{"formula": "GdP (gadolinium phosphide)", "case": "(001)-oriented film, roughly 8 Å in thickness, outermost Gd sites occupied by Zr", "xc": "HSE06", "theoretical energy gap [eV]": 0.00}
{"formula": "CoS2Cl2", "sg": "C2/m", "case": "(001) surface, 13.9 Å film", "xc": "HISS", "remark": "doubtful: a missing or small moment may come from starting with too little spin, or none", "theoretical energy gap [eV]": 0.00}
{"formula": "Sr₂Ba₂S₃O", "sg": "I4/mmm", "xc": "HSE06", "theoretical energy gap [eV]": 3.16}
{"formula": "La3PS2", "sg": "C2/m", "xc": "PBEsol", "theoretical energy gap [eV]": 0.00}
{"formula": "Sr2BiSbO4BrCl", "sg": "Pm", "xc": "HSE03", "theoretical energy gap [eV]": 4.29}
{"formula": "Rh₂V (010)", "sg": "Pnma", "case": "8.1 Å thick film", "xc": "r2SCAN", "theoretical energy gap [eV]": 0.00}
{"formula": "KTaO₃ (KTO)", "sg": "R3̄", "case": "(112̄0) surface, 10.9 Å thick film", "lab value": "bulk KTaO3 (Pm-3m): band gap 3.6 eV (powder, diffuse reflectance absorption spectroscopy)", "xc": "HSE06", "theoretical energy gap [eV]": 6.01}
{"formula": "12H-cadmium iodide", "sg": "P3̄m1", "case": "2D sheet, layer count 1", "lab value": "CdI2 (P63mc): band gap 3.2 eV (an indirect gap, at an unstated temperature, by optical absorption, on a single crystal)", "xc": "HSEsol", "theoretical energy gap [eV]": 3.37}
{"formula": "plattnerite (lead dioxide)", "case": "(110) surface, 14.1 Å thick film", "lab value": "bulk PbO2 (β, P42/mnm): optical gap 1.7 eV", "xc": "r2SCAN+rVV10", "remark": "doubtful: the gap is so narrow that the bands may be crossed or inverted", "theoretical energy gap [eV]": 0.14}
{"formula": "Ni2AuAgPb4", "sg": "P2/m", "xc": "HSE06", "theoretical energy gap [eV]": 0.00}
{"formula": "WRh3", "sg": "I4/mmm", "case": "(100) surface, 3.8 Å film", "xc": "HSE06", "theoretical energy gap [eV]": 0.00}
{"formula": "Rb2NaCrF6", "sg": "Fm-3m", "case": "(110) surface, 8.9 Å film", "xc": "HSE06", "theoretical energy gap [eV]": 5.03}
{"formula": "BeGeN₂ (110)", "sg": "I4̄2d", "case": "7.4 Å thick film", "lab value": "bulk BeGeN2 (Pmc21): band gap 4.9 eV (powder, diffuse reflectance)", "xc": "PBEsol", "theoretical energy gap [eV]": 1.78}
{"formula": "HfZrCSb", "sg": "P-3m1", "xc": "HSE12s", "theoretical energy gap [eV]": 0.00}
{"formula": "Ta4Al2CN", "sg": "P-3m1", "case": "(11-20) surface, 7.5 Å film", "xc": "HISS", "theoretical energy gap [eV]": 0.00}
{"formula": "HgMnTe₂ (112̄0)", "sg": "R3̄m", "case": "5.7 Å thick film", "xc": "HSEsol", "theoretical energy gap [eV]": 0.00}